Computed values

## GeSiO4 (No. 5), at 4 GPa
GGA-PBEsol results
calculated band gap: 4.17 eV

## sodium thioantimonate (No. 217), at 2 GPa
HSE06@PBE results
calculated band gap: 3.07 eV

## TaSn2S3Se3 (P3m1), at 0.5 GPa
rev-vdW-DF2 results
calculated band gap: 0.00 eV

## YSc2InN4 (No. 119)
PBE0 results
calculated band gap: 2.47 eV

## HZO (No. 115), +4.5% biaxial strain in the (001) plane
GGA-PBEsol results
calculated band gap: 3.31 eV

## ZnSnTe2 (No. 187)
HSE06@PBE results
calculated band gap: 0.54 eV

## GeSe, sheet, +1.5% biaxial strain in its plane
HSE results
calculated band gap: 1.49 eV

## SnSiO4 (No. 3), +1.6% biaxial strain in the (100) plane, other dimensions held
GGA-PBEsol results
calculated band gap: 2.19 eV

## CuInW2O8 (No. 15), +4.5% shear strain between [001] and [010]
GGA-PBEsol results
calculated band gap: 0.68 eV

## CdZn2S3 (No. 156), -3.6% uniaxial strain along [1-100], other dimensions held
HSE06@PBE results
calculated band gap: 2.41 eV

## LuCuNBr (P3m1)
HSE06+D3(BJ) results
calculated band gap: 3.21 eV

## Pb2SSe (No. 166), +3% shear strain between [1-100] and [0001]
RPBE results
calculated band gap: 0.63 eV
observed: unstrained PbS0.5Se0.5 (alloy, Fm-3m): band gap = 0.33 eV (300 K)

## ScInN2 (P4/mmm), at 4.5 GPa
r²SCAN+rVV10 results
calculated band gap: 1.12 eV

## 3R-copper indium oxide, +2.25% biaxial strain in the (11-20) plane, other dimensions held
HSEsol results
calculated band gap: 1.36 eV

## germanium(IV) sulfide, two-dimensional crystal, +3% uniaxial strain in its plane, at right angles to a shortest lattice vector
GGA-PBEsol results
calculated band gap: 1.11 eV

## Cd2SeTe (No. 160), -2.4% biaxial strain in the (0001) plane
GLLB-SC results
calculated band gap: 0.70 eV

## D019 Ti3Ga, +0.75% biaxial strain in the (0001) plane
r²SCANh results
calculated band gap: 0.00 eV

## MoSeTe, sheet
HSE results
calculated band gap: 1.76 eV

## Ru11Pt (No. 25), +1.5% uniaxial strain along [100]
LDA (VWN) results
calculated band gap: 0.00 eV

## cotunnite (lead dichloride) (No. 62)
HSE06@PBE results
calculated band gap: 4.75 eV
observed: band gap = 4.86 eV (orthorhombic, 5 K, from n=1 and n=2 excitons, assumed hydrogenic, exciton series)

## Al3GaP4 (No. 215)
GW (G₀W₀@PBE) results
calculated band gap: 2.27 eV

## Al3NSb2 (No. 156)
HSEsol results
calculated band gap: 0.00 eV

## MgZn7S6Se2 (No. 156), -1.5% biaxial strain in the (0001) plane
HSE results
calculated band gap: 2.74 eV

## Ta6Cr7 (No. 166), on the lattice of W6Cr7
TPSS results
calculated band gap: 0.00 eV